DFT results

formula & space group & case & theory & remark & result & measured \\
\hline
ordered In0.6Al0.4As0.8Sb0.2 & No. 1 & - & LAK & - & calculated largest gap near E_F 1.121 eV; calculated ε(lowest unoccupied) − ε(highest occupied) 1.121 eV & - \\
cadmium indium selenide & No. 111 & Al-for-Cd substitution, 1-in-4 doping, with +1% equibiaxial strain parallel to (001) & mBJ & - & calculated largest gap near E_F 1.724 eV; calculated ε(lowest unoccupied) − ε(highest occupied) 0.000 eV & undoped CdIn2Se4 (P-42m): band gap = 1.55 eV (photocurrent spectral response in a photoelectrochemical cell) \\
Cu2InO4Sc & No. 164 & - & PBE0 & - & calculated largest gap near E_F 2.996 eV; calculated ε(lowest unoccupied) − ε(highest occupied) 2.996 eV & - \\
Cl4H2Mg3 & No. 139 & neutral Mg-site vacancy (6-fold site), cell size N_atoms = 36 & PBE0@PBE & doubtful & calculated largest gap near E_F 3.859 eV & - \\
ordered In0.25Ga0.75P0.75As0.25 & No. 156 & - & DFT (LDA) & - & calculated largest gap near E_F 0.406 eV; calculated ε(lowest unoccupied) − ε(highest occupied) 0.406 eV & - \\
ordered Rb0.5K0.5AsF6 & No. 2 & Sb-for-As substitution, 1/4 substitution & DFT-PBEsol & - & calculated largest gap near E_F 5.132 eV; calculated ε(lowest unoccupied) − ε(highest occupied) 5.132 eV & - \\
ordered GaP0.8As0.2 & No. 8 & Mg-for-Ga substitution (site 2 of 5), 1/15 substitution & DFT-PBEsol & - & calculated largest gap near E_F 1.358 eV; calculated ε(lowest unoccupied) − ε(highest occupied) 0.000 eV & undoped GaP0.8As0.2 (alloy, F-43m): band gap = 2.2 eV (300 K) \\
MoS4Sn & No. 187 & - & r2SCAN+D3(BJ) & - & calculated largest gap near E_F 0.228 eV; calculated ε(lowest unoccupied) − ε(highest occupied) 0.228 eV & - \\
platinum ditelluride & - & P-for-Te substitution in a sheet, 7.14% P doping & DFT-HSE06 & doubtful & calculated largest gap near E_F 0.494 eV & - \\
half-Heusler PtSbSc & - & neutral Sc-site vacancy, cell size N_atoms = 24 & MS2 & - & calculated largest gap near E_F 0.688 eV; calculated ε(lowest unoccupied) − ε(highest occupied) 0.000 eV & - \\
Ga3Al2As5 & Cm & Si substituting for Ga (site 2 of 2), 1 in 9 & WC & - & calculated largest gap near E_F 0.593 eV; calculated ε(lowest unoccupied) − ε(highest occupied) 0.000 eV & Al0.40Ga0.60As (alloy, F-43m): band gap = 1.92 eV (film, 296 K, band-edge photoluminescence peak energy, composition by AES) \\
Ba2MnO3 & C2/c & neutral Mn vacancy, 24-atom cell & PBEsol+U & not the ground state & calculated largest gap near E_F 0.603 eV; calculated ε(lowest unoccupied) − ε(highest occupied) 0.603 eV & - \\
CdSe3Zn2 & No. 156 & neutral Cd-site vacancy, cell size N_atoms = 24 & DFT-HSE06 & - & calculated largest gap near E_F 1.387 eV; calculated ε(lowest unoccupied) − ε(highest occupied) 0.000 eV; maximum spin magnetic moment on a single atom 0.285 μ_B & - \\
K2PdC2 & P-3m1 & neutral H interstitial, 30-atom cell & PBE0@PBE & doubtful & calculated largest gap near E_F 1.652 eV & K2PdC2 (P-3m1): optical gap = 2.55 eV (at the absorption edge's inflection point, at an unstated temperature, by diffuse reflectance, on a powder) \\
2H-WTe2 & P63/mmc & Sb substituting for Te, 1 in 16 & DFT (LDA) & - & calculated largest gap near E_F 0.542 eV; calculated ε(lowest unoccupied) − ε(highest occupied) 0.000 eV & WTe2 (1T', 6-layer polytype): band gap = 0.06 eV (quantum spin Hall monolayer on bilayer graphene/6H-SiC, scanning tunneling spectroscopy) \\
barium peroxide & No. 62 & - & DFT-PBE & - & calculated largest gap near E_F 3.416 eV; calculated ε(lowest unoccupied) − ε(highest occupied) 3.416 eV & - \\